First-principles data

Eu$_3$NbO$_6$ [P2$_1$/c, monoclinic] by r2SCAN meta-GGA => Wulff shape elongation 1.01, flatness of the equilibrium crystal habit 1.03, fraction of the Wulff shape covered by the predominant {hkl} family 28 %, weighted surface energy of the Wulff shape 0.994 J/m^2, E$_f$ of a 5 nm nanoparticle -3.132 eV per atom, degree of sphericity of the equilibrium crystal habit 0.93
Mg$_3$BN$_3$ [P6$_3$/mmc, hexagonal] by HSE06 hybrid DFT => V/N 12.4 Å³ per atom; vs measured: volume 12.46 Å³/atom (diffraction)